| crystal | symmetry | case | functional | remark | result | experiment |
|---|---|---|---|---|---|---|
| Cd2ZnTe3 | Cm | Sb substituting for Zn, 1 in 5 | LDA | doubtful: it includes the strain energy of another functional's geometry | substitution energy 2.40 eV | - |
| Cd4ZnSe5 | Cm | - | PET-OMAD-S (machine-learned potential) | - | shear modulus (Hill average) 16.94 GPa; Young's modulus (Hill average) 45.95 GPa; highest zone-centre vibration of the computed cell 208.3 cm⁻¹; Poisson's ratio (Hill average) 0.356; longitudinal speed of sound in a polycrystal 3.673 km/s; transverse speed of sound in a polycrystal 1.736 km/s | - |
| Al$_{5}$As$_{4}$Sb | R3m | - | HSE06 | - | computed band gap 1.24 eV | - |
| HfSiC$_{2}$ | P3m1 | - | r2SCAN | - | formation energy -0.20 eV per atom | - |
| MnZnPd2 | Pmmm | (110) surface, 9.0 Å film | PW91 | - | net magnetic moment 1.11 μB per atom | - |
| ZrSi$_{2}$ | Fddd | - | PBE | - | lattice constant a 5.109 Å; lattice constant b 8.678 Å; lattice constant c 9.006 Å; density 4.903 g/cm³; mean distance to the nearest neighbour 2.665 Å; shortest distance between two atoms 2.638 Å | ZrSi2 (orthorhombic, Cmcm): density = 4880 kg/m³, or 4.88 g/cm³ |
| InGaAl2P4 | Pm | neutral P-on-Ga antisite, 32-atom cell | PBEsol | - | mean outward shift of the defect site's first shell of neighbours 0.028 Å; largest shift of a host atom 0.086 Å | - |
| MoRuP | P-62m | - | PBE | - | computed band gap 0.00 eV | MoRuP (Co2P type, Pnma): band gap = 0 eV (a metal, no gap) |
| WP2 | C2/m | (110) surface, 5.8 Å film | PBE | - | density of states within about 0.2 eV of the Fermi level 0.508 states/eV per atom | - |
| GaAlO3 | R-3 | - | GLLB-SC | - | computed smallest direct gap 6.776 eV | GaAlO3 (alloy, R-3c): band gap = 6.45 eV (film, XPS energy-loss onset) |
| InGa$_{3}$Se$_{2}$S$_{2}$ | P3m1 | Ge-for-In substitution, 1/4 substitution | PBE+D3(BJ) | doubtful: the moment doesn't fit the electron count, so bands are partly filled on this k-mesh | net spin moment of the cell 0.718 μB; largest spin moment on one atom 0.078 μB | - |
| InSb | - | (110) film, ~14 Å thick | PBEsol+D3(BJ) | - | electron affinity 3.74 eV | - |
| PdPtGeSi | Cm | - | r2SCAN | doubtful: it includes the strain energy of another functional's geometry | energy of mixing from Pd2GeSi and Pt2GeSi in the Cm structure -17.51 meV/atom | - |
| ThTe$_{2}$I$_{2}$ | C2/m | sheet, 2 ML | r2SCAN+D3(BJ) | - | cleavage energy 0.23 J/m² | - |
| Mo3WS8 | Imm2 | neutral W-on-Mo antisite (site 1 of 2), 24-atom cell, from the pure elements | LDA | doubtful: it includes the strain energy of another functional's geometry | formation energy 0.22 eV | - |
| In6AsP2Sb3 | P31m | - | PET-OMAD-S (machine-learned potential) | - | bulk modulus 49 GPa | - |